{"formula": "Ag2C3CuN3S3", "sg": "Cm", "case": "+1.2% isotropic strain within the (001) plane", "xc": "DFT-LDA", "volume [Å³/atom]": 19}
{"formula": "AgLaZnIn2", "sg": "I4mm", "case": "on the lattice of MgLaZnIn2", "xc": "GGA-PBEsol", "calculated band gap [eV]": 0.0}
{"formula": "NbZrAg", "sg": "I4mm", "xc": "r²SCAN", "resistivity times mean free path, ρλ (in the basal plane) [10⁻¹⁶ Ω m²]": 11.23, "resistivity times mean free path, ρλ (along c) [10⁻¹⁶ Ω m²]": 13.10}
{"formula": "C5CrSi3Ti", "sg": "P3m1", "xc": "HSE", "remark": "without LO-TO splitting", "highest zone-center phonon frequency [cm-1]": 850}
{"formula": "Bi2CdCs2Sr", "sg": "P-4m2", "case": "in the Cs2SrMgBi2 lattice", "xc": "HSE", "lowest optical phonon at the zone centre (negative if imaginary) [cm⁻¹]": 38.16}
{"formula": "CdMg4Se5", "sg": "R3m", "xc": "TM", "volume [Å³/atom]": 26}
{"formula": "Zn2Ga3ScO8", "sg": "R-3m", "case": "on the lattice of Zn2Ga3AlO8", "xc": "rSCAN", "calculated smallest direct gap [eV]": 3.627}
{"formula": "Ga2GdIr6Y3", "sg": "R3m", "xc": "r²SCAN", "net magnetic moment [μB/atom]": 0.6}
{"formula": "CsF6Fe", "sg": "R-3m", "case": "in the CsOsF6 lattice", "xc": "LDA+U", "net magnetic moment [μB/atom]": 0.4}
{"formula": "Hf2H4SeS3", "sg": "Cm", "xc": "HSE06+D3(BJ)", "shear modulus (Hill average) [GPa]": 15.35, "Young's modulus (Hill average) [GPa]": 36.88, "Poisson's ratio (Hill average)": 0.201, "longitudinal speed of sound in a polycrystal [km/s]": 2.933, "transverse speed of sound in a polycrystal [km/s]": 1.794, "elastic Debye temperature [K]": 222.3}
{"formula": "Au2Ag3", "sg": "R-3m", "xc": "MS0", "density of states within about 0.2 eV of the Fermi level [states/eV per atom]": 0.262}
{"formula": "Al3AsInSb3", "sg": "R3m", "xc": "GGA-PBEsol", "transverse speed of sound in a polycrystal [km/s]": 2.488, "elastic Debye temperature [K]": 268.9}
{"formula": "platinum (Pt)", "sg": "Fm-3m", "case": "+2.25% biaxial strain parallel to (111), zero out-of-plane strain", "xc": "r2SCAN+SOC", "calculated band gap [eV]": 0.0, "observed": "unstrained Pt (Fm-3m): band gap = 0 eV (a metal, no gap)"}
{"formula": "B2 CoFe", "case": "-2.4% isotropic strain within the (110) plane", "xc": "r2SCAN+SOC", "net magnetic moment [μB/atom]": 2.4, "observed": "unstrained CoFe (Pm-3m): saturation moment per atom = 2.4 μB (nearly complete atomic order)"}
{"formula": "chalcopyrite zinc silicon nitride", "case": "-1% isotropic strain within the (001) plane", "xc": "HSE", "calculated smallest direct gap [eV]": 4.866}
{"formula": "Ga5P3Sb2", "sg": "R3m", "xc": "HSE", "calculated smallest direct gap [eV]": 0.366}
{"formula": "trimagnesium dinitride (Mg3N2)", "sg": "R-3c", "xc": "DFT-LDA", "calculated band gap [eV]": 1.5, "observed": "Mg3N2 (Ia-3): band gap = 2.8 eV"}
{"formula": "Al3As2Sb", "sg": "P3m1", "xc": "GGA-PBEsol", "hole mass (harmonic mean over directions) [m_e]": 0.225, "shear modulus (Hill average) [GPa]": 34.82, "Young's modulus (Hill average) [GPa]": 88.46, "elastic constant C11 [GPa]": 116.4, "elastic constant C12 [GPa]": 40.15}
{"formula": "SnGe3Si2N8", "sg": "R-3m", "xc": "PET-OMat-S (machine-learned potential)", "lowest optical phonon at the zone centre (negative if imaginary) [cm⁻¹]": 118.3, "mean lattice thermal conductivity at 300 K [W/(m K)]": 21.26, "lattice thermal conductivity across the c axis at 300 K [W/(m K)]": 19.65, "lattice thermal conductivity along the c axis at 300 K [W/(m K)]": 24.49, "mean lattice thermal conductivity at 300 K with a single isotope of each element [W/(m K)]": 22.39}
{"formula": "Y4RuAg3", "sg": "P4/mmm", "xc": "rev-vdW-DF2", "formation energy [eV/atom]": -0.4}
{"formula": "alpha-KrF2", "sg": "I4/mmm", "case": "at 4 GPa", "xc": "rVV10", "calculated band gap [eV]": 2.4}
{"formula": "BiCaO3", "sg": "R3", "case": "P = 10 GPa", "xc": "r2SCAN+D3(BJ)-ATM", "volume [Å³/atom]": 13}
{"formula": "MoS8Sn2Zr", "sg": "C2/m", "xc": "PET-MAD-S 1.6 (machine-learned potential)", "formation energy [eV/atom]": -0.8}
{"formula": "O2Pt3S4", "sg": "R3", "xc": "DFT-LDA", "mean electron effective mass [m_e]": 0.57}